Computed values

Calculations on rhombohedral As2Te3 with r2SCAN+rVV10 yield a volume of 28 Å³/atom. In the lab, As2Te3 (C2/m) shows a volume of 28.25 Å³/atom (diffraction). Calculations on monoclinic ThTe2I2 [C2/m, no. 12] with r2SCAN+D4 yield a volume of 41 Å³/atom. As measured, it has a volume of 39.44 Å³/atom (diffraction). With r2SCAN, we obtain for ScIrTe6 [R-3] a volume of 31 Å³/atom. With r2SCAN, we obtain for rhombohedral TlPb6S7 [R-3, no. 148] a volume of 26 Å³/atom. Calculations on hexagonal HfTiInC [P6_3mc, no. 186] with r2SCAN+rVV10 yield a volume of 16 Å³/atom. Calculations on monoclinic FePdP6 [C2/m, no. 12] with r2SCAN yield a volume of 15 Å³/atom. Calculations on rhombohedral CsRb2Ag3As2 [R-3m, no. 166] with r2SCAN+rVV10 yield a volume of 30 Å³/atom. Calculations on monoclinic TbTl9 [P2/m, no. 10] with r2SCAN yield a volume of 29 Å³/atom. Calculations on hexagonal Hg3SbS4Cl [P6_3mc, no. 186] with r2SCAN yield a volume of 26 Å³/atom. With HSE06, we obtain for monoclinic KAg3Se2 [C2/m, no. 12] a volume of 25 Å³/atom. Experimentally, KAg3Se2 (C2/m) has a volume of 23.98 Å³/atom (diffraction). With PBEsol, we obtain for Ta4BC3 [Cmcm] a volume of 11 Å³/atom. Calculations on Cs3TaTe4 [I-43m] with r2SCAN+rVV10 yield a volume of 47 Å³/atom. Calculations on PdAs [Fm-3m] with PBEsol yield a volume of 17 Å³/atom. With r2SCAN+rVV10, we obtain for Li3NbOCl5 [Cmmm] a volume of 18 Å³/atom. Calculations on Pd3H2 [P-3m1] with r2SCAN+rVV10 yield a volume of 10 Å³/atom. Calculations on ZnAl2SiP4 [P-42m] with r2SCAN+rVV10 yield a volume of 20 Å³/atom. Calculations on tetragonal LaAuSn3 [I4mm, no. 107] with r2SCAN yield a volume of 27 Å³/atom. With r2SCAN, we obtain for monoclinic In3Te2Se [C2/m, no. 12] a volume of 34 Å³/atom. Calculations on rhombohedral Sc6WO12 [R-3, no. 148] with r2SCAN yield a volume of 11 Å³/atom. In experiments on it, the volume is 11.66 Å³/atom (diffraction). Calculations on rhombohedral Zn3In2O6 [R3m, no. 160] with r2SCAN yield a volume of 13 Å³/atom. Calculations on orthorhombic CsHgScSe3 [Cmcm, no. 63] with r2SCAN+rVV10 yield a volume of 29 Å³/atom. With r2SCAN, we obtain for tetragonal MgMoO4 [P-42_1m, no. 113] a volume of 11 Å³/atom. As measured, MgMoO4 (C2/m) has a volume of 13.23 Å³/atom (293 K, diffraction). With r2SCAN, we obtain for tetragonal NiMnN [P4/mmm, no. 123] a volume of 10 Å³/atom. With r2SCAN, we obtain for LuRh2As2 [I4/mmm] a volume of 17 Å³/atom.